Computed values

We ran r2SCAN meta-GGA on $\mathrm{H_{i}}$ in LaIrSi$_3$ [I4mm] and found that its binding energy of one added H atom is -0.48 eV, its volume that one added H atom takes up is 4.2 Å³ and its change of the cell's net moment with one H atom added is 0.00 μB.
We ran r2SCAN meta-GGA on Fe$_3$AlC [R$\bar{3}$m] and found that its density is 6.18 g/cm³, its energy above competing phases is 114 meV/atom, its cohesive energy is 5.07 eV/atom and its states at Fermi level is 0.64 per eV per atom.
We ran r2SCAN+rVV10 on NiPd$_3$Te$_4$ [I$\bar{4}$2m] and found that its magnetic moment is 0.00 μB/atom.
When Sr$_2$AgO$_2$At [R$\bar{3}$m] is calculated with r2SCAN meta-GGA, the formation energy is -1.96 eV/atom.
We ran r2SCAN on Si with 20% Ge, doped with 10^19.4 cm⁻³ Ga, grown at 650 °C and found that its log10 of the holes per cm³ is 19.40, its acceptor level is 0.0335 eV and its supersaturation is -0.197 eV.
When YAlO$_3$ [Imma] is calculated with r2SCAN meta-GGA, the density is 5.38 g/cm³, the energy above competing phases is 25 meV/atom and the cohesive energy is 6.86 eV/atom. When YAlO3 (Pnma) is measured, the density is 5.37 g/cm³ (298 K, Ce-activated).
When SnClF [P4/nmm] is calculated with r2SCAN meta-GGA, the computed least direct gap is 3.23 eV.
We ran r2SCAN meta-GGA on Au$_2$TlP$_2$ [Cmcm] and found that its formation energy is -0.20 eV/atom.
When Cs$_2$Ag$_3$TeBr$_3$ [P2$_1$] is calculated with r2SCAN+rVV10, the density is 5.59 g/cm³, the energy above competing phases is 26 meV/atom and the cohesive energy is 3.02 eV/atom.
We ran HSE06, with the vacuum from r2SCAN on the (110) surface of zinc-blende GaP [F-43m] and found that its electron affinity by HSE06 is 3.47 eV and its ionisation energy by HSE06 is 5.75 eV. Experiment gives the (110) surface of GaP (F-43m) an electron affinity of 3.74 eV ((110) face, photoemission ionisation energy less the band gap) and an ionisation energy of 5.98 eV (single crystal, (110) face, 1x1 surface).
When the NC–Si–Si(CH$_2$)–CH$_3$ surface dimer under −2% strain is calculated with DFT (PBE), the strain and crowding energy is 1.41 eV per dimer and the ionisation energy is 5.68 eV.
When Bi$_2$MgTiO$_6$ [R3] is calculated with r2SCAN meta-GGA, the bulk modulus is 99 GPa.